Within DD-r²SCANH, TlMgSbBr6 (space group P312, no. 149) is found to have a calculated band-gap energy of 3.94 eV.
Within TM, Ca2SiSe4 (space group P21/m) is found to have a hole effective mass (harmonic mean over directions) of 0.569 m0.
Ti6IrCo (space group I4/mmm, no. 139) was studied in PBEsol+DMFT, where its highest long-lived on-site d-electron moment in the paramagnetic (PM) phase equals 0.586 μB, its maximum instantaneous local moment of a d shell equals 1.673 μB and its quasiparticle mass renormalization equals 1.424.
Within DFT (PBEsol), wurtzite HgTe (space group P63mc) is found to have an average volume per atom of 34.5 Å³/atom. Measurements on HgTe (F-43m) find a volume of 33.70 Å³/atom (diffraction).
ordered Hf0.75Zr0.25PdGe (space group Cm, no. 8) (uniaxial strain ∥ [100]: +0.5%) was studied in PET-OMat-S (machine-learned potential), where its average volume per atom equals 17.8 Å³/atom.
Sr2Pd3ZnGe4 (space group P-4m2, no. 115) (uniaxial strain ∥ [001]: -0.5%) was studied in r²SCAN+SOC, where its DOS near E_F (about ±0.2 eV) equals 0.416 states/eV per atom, its energy relative to the unstrained structure equals 0.041 meV atom⁻¹ and its uniaxial stress (tension positive) equals -0.362 GPa.
LiTaO2 (space group P-6m2) was studied in DFT (PBEsol), where its average volume per atom equals 10.0 Å³/atom.
Zr4Ni5Ag3Sn4 (space group P-43m, no. 215) (with the lattice vectors of Zr4Ag3Pd5Sn4) was studied in MS2, where its DOS near E_F (about ±0.4 eV) equals 0.397 states/eV per atom.
Within N12, PtCoNi (space group P3m1, no. 156) is found to have a DOS near E_F (about ±0.2 eV) of 1.217 states/eV per atom, a near-E_F spin polarization of -68.38 % and a max. atomic spin moment m_s of 1.778 μB.
WCo3Si5 (space group I-4m2, no. 119) (biaxial ε_∥ = +1.6%, (001) plane) was studied in DFT (PBEsol), where its average volume per atom equals 13.3 Å³/atom.
IrPbTe4 (space group P2/m, no. 10) was studied in r²SCAN+rVV10, where its bulk modulus equals 58 GPa.
YCrGa5 (space group P4/mmm, no. 123) ((100)-layered antiferromagnetic order) was studied in DFT (PBEsol), where its DOS near E_F (about ±0.4 eV) equals 0.539 states/eV per atom, its max. atomic spin moment m_s equals 1.962 μB and its total energy with respect to the ferromagnetically initialized calculation equals 122.2 meV per Cr atom.
Within vdW-DF-C09, H2MnO2 (space group C2/m, no. 12) (biaxial ε_∥ = -3%, (001) plane) is found to have a max. atomic spin moment m_s of 4.438 μB, an energy relative to the unstrained structure of 8.239 meV atom⁻¹ and an average of the two in-plane principal stresses (tension taken as positive) of -5.335 GPa. As measured, unstrained H2MnO2 (P-3m1) has an ordered moment of 4.95 μB (for Mn, at a low temperature).
Ti2V3Rh (space group R-3m) was studied in OFR2, where its average volume per atom equals 14.6 Å³/atom.
Mg3P2O8 (space group Cmce) (on the lattice of Mg3V2O8) was studied in r2SCAN meta-GGA, where its mean nearest-neighbour distance equals 1.681 Å and its P-site bond length averaged over the 4 nearest neighbours equals 1.567 Å.
HfZrAg (space group Immm, no. 71) was studied in PET-MAD-S 1.6 (machine-learned potential), where its bulk modulus equals 101 GPa.